First-principles data

Calculations on GaAl2As3 (space group P3m1) (+1.6% uniaxial strain along [1-100]) with PBEsol (remark: doubtful) yield a static dielectric constant of 13. Calculations on sulvanite-type TaCu₃Se₄ (space group P4̄3m, cubic) with r2SCAN+D3(BJ) yield a static dielectric constant of 7. With PBEsol, we obtain for wurtzite CdS (space group P63mc) (+1.2% biaxial strain in the (0001) plane) (remark: doubtful) a static dielectric constant of 10. Experiment gives unstrained CdS (P63mc) a static permittivity of 9.5 (298 K). With PBE+D3(BJ), we obtain for ordered AlSe₀.₇₅S₀.₂₅ (space group P3m1, trigonal) (+1% uniaxial strain along [11-20], other dimensions held) a static dielectric constant of 8. With PBE, we obtain for Ga2AlPAs2 (space group P3m1) (+2.4% uniaxial strain along [0001], other dimensions held) (remark: doubtful) a static dielectric constant of 14. With r2SCAN, we obtain for perovskite BaZrS3 (space group Pnma) (+3% biaxial strain in the (100) plane) (remark: doubtful) a static dielectric constant of 40. Measurements on unstrained BaZrS3 (distorted perovskite (GdFeO3 type), Pnma) find a static permittivity of 80 (single crystal, impedance spectroscopy). With r2SCAN, we obtain for Li₂HCl (space group R3̄m, rhombohedral) (+3% uniaxial strain along [1-100]) a static dielectric constant of 24. Calculations on AlLiO₂ (space group P3m1, trigonal) with PBE yield a static dielectric constant of 8. Calculations on ordered AlAs₀.₇₅P₀.₂₅ (space group P4̄3m, cubic) with PBE yield a static dielectric constant of 11. Calculations on rock-salt LiH (-3% biaxial strain in the (111) plane, other dimensions held) with PBEsol yield a static dielectric constant of 13. Experimentally, unstrained LiH (Fm-3m) has a static permittivity of 12.9. Calculations on zinc-blende AlSb (-1.5% biaxial strain in the (001) plane) with LDA yield a static dielectric constant of 13. Measurements on unstrained AlSb (F-43m) find a static permittivity of 12.04. With PBEsol, we obtain for Li₂NaH₃ (space group P3̄m1, trigonal) (+2% uniaxial strain along [11-20]) a static dielectric constant of 13. With PBE, we obtain for MgCdS2 (space group P3m1) a static dielectric constant of 8. Calculations on GaLiO₂ (space group I4₁/amd, tetragonal) with PBEsol yield a static dielectric constant of 21. Experiment gives GaLiO2 (Pna21) a static permittivity of 8.5 (for longitudinal-wave transducer element). With r2SCAN, we obtain for LiHS (space group Ama2, orthorhombic) a static dielectric constant of 5. With LDA, we obtain for quartz (SiO₂) (space group P3₂21, trigonal) (at 3 GPa) a static dielectric constant of 5. Experiment gives SiO2 (quartz, P3121) at ambient pressure a static permittivity of 4.58 (single crystal, thickness direction of transducer element). Calculations on ordered Ge₀.₅Si₀.₅O₂ (space group Cmmm, orthorhombic) with PBE yield a static dielectric constant of 13. With PBEsol, we obtain for ZrO2 (space group P42/nmc) a static dielectric constant of 50. Experimentally, it has a static permittivity of 26 (tetragonal, ceramic, 298 K, at 100 kHz). With PBE, we obtain for ordered Mg₀.₅Zn₀.₅O (space group Pmn2₁, orthorhombic) (+1.6% biaxial strain in the (001) plane) a static dielectric constant of 8. Calculations on Cu₃NaO₂ (space group R3̄m, rhombohedral) with PBEsol (remark: doubtful) yield a static dielectric constant of 9. Calculations on B4 MgS (-0.8% biaxial strain in the (0001) plane) with PBEsol yield a static dielectric constant of 7. Experiment gives unstrained MgS (rock salt, Fm-3m) a static permittivity of 11. With PBEsol, we obtain for CdBaAsF (space group P4/nmm, tetragonal) (+3% uniaxial strain along [001]) (remark: doubtful) a static dielectric constant of 20. With PBE, we obtain for SrBa₂O₃ (space group P3̄m1, trigonal) (at 4 GPa) a static dielectric constant of 32. With r2SCAN, we obtain for K2Na3Br5 (space group I4/mmm) a static dielectric constant of 8.